DFT results

PET-OMAD-S+D3(BJ) (machine-learned potential) predicts that CSe2 in Pbcn has an atomic volume of 24.7 Å^3/atom.
DFT-PBEsol predicts that CSi13 in Imm2 (20 GPa) has an atomic volume of 15.8 Å^3/atom.
DFT-HSE06 gives BiCs2S4Y in P2/m an atomic volume of 29.8 Å^3/atom.
DFT-PBEsol predicts that Al4CuIrNi2 in R-3m has an atomic volume of 12.5 Å^3/atom.
rVV10 predicts that Br2O6Sb4Sr in I4/mmm (under biaxial strain of -1.5% in the (001) plane) has an atomic volume of 18.4 Å^3/atom.
MACE-MPA-0 (machine-learned potential) predicts that Cd2GeLa2 in Cmcm (+0.75% axial strain in the [100] direction) has an atomic volume of 28.6 Å^3/atom.
vdW-DF2 gives MoSe2 in C2/m (under biaxial strain of +0.75% in the (100) plane) an atomic volume of 24.0 Å^3/atom.
DFT-r2SCAN gives AlB4CrMn2 in Pmmm an atomic volume of 8.3 Å^3/atom.
DFT-r2SCAN gives Mg7S2Se2Te3 in R3m (-0.75% biaxial strain in the (11-20) plane) an atomic volume of 27.9 Å^3/atom.
DFT-r2SCAN gives F6IrY in R-3 (remark: doubtful: it relaxed to a cell whose proportions differ from the given one's by over 8%) an atomic volume of 14.7 Å^3/atom.
DFT (LDA) predicts that GeIn2N4Zn in I-42m has an atomic volume of 12.9 Å^3/atom.
As measured, unstrained GeMgO3 (C2/c) has a volume of 10.88 Å³/atom (293 K, diffraction). LAK predicts that post-perovskite GeMgO3 in Cmcm (under biaxial strain of -1% in the (001) plane) has an atomic volume of 9.1 Å^3/atom.
GFN1-xTB (tight binding) gives Pb4Se5Sn in R-3m (3 GPa) an atomic volume of 24.5 Å^3/atom.
DFT-HSE06 predicts that NbV5 in Cmmm (under biaxial strain of -1.5% in the (001) plane) has an atomic volume of 13.7 Å^3/atom.
DFT-r2SCAN predicts that FeCoSi in Pnma (at 10 GPa) (remark: doubtful) has an atomic volume of 10.5 Å^3/atom.
Experimentally, unstrained La2O2S (P-3m1) has a volume of 19.70 Å³/atom (diffraction). DFT-PBEsol predicts that hexagonal La2O2S (-2% axial strain in the [1-100] direction) has an atomic volume of 19.1 Å^3/atom.
rVV10 gives C12H8N2Te4 in P-1 (0.5 GPa) (remark: doubtful: the cell isn't fully relaxed) an atomic volume of 12.8 Å^3/atom.
SevenNet-l3i5 (machine-learned potential) predicts that ordered Si0.5Ge0.375Sn0.125 in Pmm2 (under biaxial strain of +3% in the (010) plane) has an atomic volume of 24.1 Å^3/atom.
In experiments on GaLaO3 (Pnma), the volume is 11.74 Å³/atom (diffraction). SevenNet-0+D3(BJ) (machine-learned potential) gives GaLaO3 in Imma an atomic volume of 11.9 Å^3/atom.
MACE-MPA-0 (machine-learned potential) predicts that BaCdSe4Ti in P21/m (under biaxial strain of +1% in the (100) plane) (remark: doubtful: it relaxed to a cell whose proportions differ from the given one's by over 8%) has an atomic volume of 32.9 Å^3/atom.
DFT-HSE06 predicts that Cd3ZnS2Te2 in R3m has an atomic volume of 28.6 Å^3/atom.
DFT-HSE06 gives Br6In2W in Fm-3m an atomic volume of 31.1 Å^3/atom.
mBEEF predicts that RhAgNiAl5 in P3m1 (at 4 GPa) has an atomic volume of 14.5 Å^3/atom.
GFN1-xTB (tight binding) gives NbS2 in P63/mmc (-1% axial strain in the [11-20] direction) (remark: doubtful: it relaxed to a cell whose proportions differ from the given one's by over 8%) an atomic volume of 15.4 Å^3/atom.